DFT-r2SCAN run on Mn4AlZn3 [I4/mmm] finished: volume per atom = 13.8 Å³ per atom
SevenNet-0 (machine-learned potential) run on monoclinic Mo2Ru3Co [Cm, #8] finished: volume per atom = 14.0 Å³ per atom
DFT-PBEsol run on tetragonal CaNi2Cu4 [I4/mmm, #139] finished: volume per atom = 13.1 Å³ per atom
BEEF-vdW run on orthorhombic RuPtCuAl [Pmmm, #47] finished: volume per atom = 13.8 Å³ per atom
DFT-PBEsol run on rhombohedral Zn3Tl2Se6 [R3, #146] finished: volume per atom = 25.3 Å³ per atom
DFT-HSE06 run on hexagonal manganese(II) oxide [P-62m, #189] finished: volume per atom = 12.1 Å³ per atom; vs experiment: MnO (Fm-3m): volume 10.97 Å³/atom (diffraction)
DFT-PBEsol run on tetragonal LaZrPd2 [P4/mmm, #123] finished: volume per atom = 20.8 Å³ per atom
DFT-PBEsol run on monoclinic YScSi3Ge3 [C2/m, #12] finished: volume per atom = 18.2 Å³ per atom
HSE06+D3 run on GaAl2Se3 [C2/m] (remark: doubtful: the cell may not be fully relaxed) finished: volume per atom = 25.0 Å³ per atom
HSEsol+SOC run on orthorhombic CaRhZn2 [Cmcm, #63] finished: volume per atom = 18.6 Å³ per atom
DFT-HSE06 run on LiNbO3-type zinc metatitanate finished: volume per atom = 10.3 Å³ per atom
PET-OMat-S (machine-learned potential) run on Ir6NiRu [Cmmm] finished: volume per atom = 14.0 Å³ per atom